{"compound": "chalcopyrite silver gallium diselenide", "method": "PBEsol", "volume [Å³/atom]": 24, "measured": "volume 24.26 Å³/atom (diffraction)"}
{"compound": "ZrTi2VSi2Ge2", "space_group": "Pmmm", "system": "2/2 superlattice", "method": "RPBE", "density of states within about 0.4 eV of the Fermi level [states/eV per atom]": 0.673}
{"compound": "PdNiSi2", "space_group": "Pmn21", "method": "MACE-MPA-0 (machine-learned potential)", "shear modulus (Hill average) [GPa]": 66.62, "Young's modulus (Hill average) [GPa]": 175.4, "highest zone-centre vibration of the computed cell [cm⁻¹]": 380.2}
{"compound": "Ru2ZnGe", "space_group": "P4/mmm", "method": "MS2", "density of states within about 0.4 eV of the Fermi level [states/eV per atom]": 0.892}
{"compound": "Li2BaSi", "space_group": "Pmmn", "method": "PBE", "formation energy [eV/atom]": -0.3}
{"compound": "Zn2PI", "system": "freestanding sheet, two monolayers in the same orientation, iodine above phosphorus", "method": "PBE+D3", "theoretical band gap [eV]": 0.7}
{"compound": "Bi2Se2Te", "system": "freestanding sheet, parallel bilayer, Se-on-Se stacking", "method": "vdW-DF-cx", "electron affinity [eV]": 4.8}
{"compound": "MnFeCo2Pt2Ni2", "space_group": "Pmmm", "system": "1/1 superlattice", "method": "PET-OMat-S (machine-learned potential)", "shear modulus (Hill average) [GPa]": 92.70, "Young's modulus (Hill average) [GPa]": 231.8, "Poisson's ratio (Hill average)": 0.250, "longitudinal speed of sound in a polycrystal [km/s]": 4.770, "transverse speed of sound in a polycrystal [km/s]": 2.753, "elastic Debye temperature [K]": 392.2}
{"compound": "TaNbCN", "space_group": "Pmm2", "system": "1/1 superlattice", "method": "r2SCAN", "volume [Å³/atom]": 11}
{"compound": "Cs2CdPbF6", "space_group": "R-3m", "system": "2/2 superlattice", "method": "PBEsol", "density [g/cm³]": 5.829, "mean distance to the nearest neighbour [Å]": 2.465, "lattice constant a [Å]": 6.540, "lattice constant c [Å]": 32.27, "mean distance from Pb to its 6 nearest neighbours [Å]": 2.398, "mean distance from Cd to its 6 nearest neighbours [Å]": 2.240}
{"compound": "Y2Te2Se", "system": "sheet, two layers, turned 180°, Te over Te", "method": "LDA", "electron affinity [eV]": 5.3}
{"compound": "SrZnNF", "space_group": "P4/nmm", "method": "GW (G0W0 from PBE)", "theoretical band gap [eV]": 1.9}
{"compound": "Pt2NiPdSi2", "space_group": "P-4m2", "system": "1/1 superlattice", "method": "rSCAN", "formation energy [eV/atom]": -0.6}
{"compound": "SnPbSSe", "space_group": "P3m1", "system": "1/1 superlattice", "method": "HSE06", "remark": "doubtful: so small a gap may close between the k-points", "theoretical band gap [eV]": 0.1}
{"compound": "HfZrSn2S6Se2", "space_group": "P3m1", "system": "1/1 superlattice", "method": "LDA", "theoretical band gap [eV]": 0.3}
{"compound": "germanium carbide (GeC)", "system": "freestanding sheet, parallel bilayer, C-on-C stacking", "method": "rev-vdW-DF2", "ionization potential [eV]": 4.9}
{"compound": "WMoSe4", "space_group": "P-6m2", "method": "rev-vdW-DF2", "theoretical band gap [eV]": 0.8, "measured": "Mo0.5W0.5Se2 (monolayer, P63/mmc): optical gap 1.63 eV (monolayer, 12 K, photoluminescence)"}
{"compound": "MoNi3", "space_group": "Pmmn", "method": "WC", "density of states within about 0.4 eV of the Fermi level [states/eV per atom]": 0.837}
{"compound": "chalcopyrite silver indium ditelluride", "method": "PBE", "remark": "doubtful: the gap is so narrow that the bands may be inverted", "hole mass (harmonic mean over directions) [m_e]": 0.075}
{"compound": "1T-TiSeS", "space_group": "P3m1", "system": "1 + 1 superlattice", "method": "r²SCAN+D3(BJ)", "density [g/cm³]": 4.308, "mean distance to the nearest neighbour [Å]": 2.457, "lattice constant a [Å]": 3.466, "lattice constant c [Å]": 5.886, "mean distance from Se to its 3 nearest neighbours [Å]": 2.556, "mean distance from S to its 3 nearest neighbours [Å]": 2.407}
{"compound": "KAgTa2O6", "space_group": "P4/mmm", "system": "1/1 superlattice", "method": "MACE-MPA-0 (machine-learned potential)", "bulk modulus [GPa]": 186}
{"compound": "ordered LaBr1.5Cl1.5", "space_group": "P-6", "system": "1/1 superlattice", "method": "MS2", "volume [Å³/atom]": 29}
{"compound": "BiSbSe3", "system": "freestanding sheet, bilayer, parallel stacking, Se above subsurface Se", "method": "rev-vdW-DF2", "theoretical band gap [eV]": 0.4}
{"compound": "CaLa", "space_group": "P4/mmm", "system": "1/1 superlattice", "method": "PBEsol", "density of states within about 0.4 eV of the Fermi level [states/eV per atom]": 1.693, "Drude plasma energy (mean over directions) [eV]": 3.872, "Drude plasma energy (in the basal plane) [eV]": 4.062, "Drude plasma energy (along c) [eV]": 3.459, "resistivity times mean free path, ρλ (mean over directions) [10⁻¹⁶ Ω m²]": 12.98, "resistivity times mean free path, ρλ (in the basal plane) [10⁻¹⁶ Ω m²]": 11.74}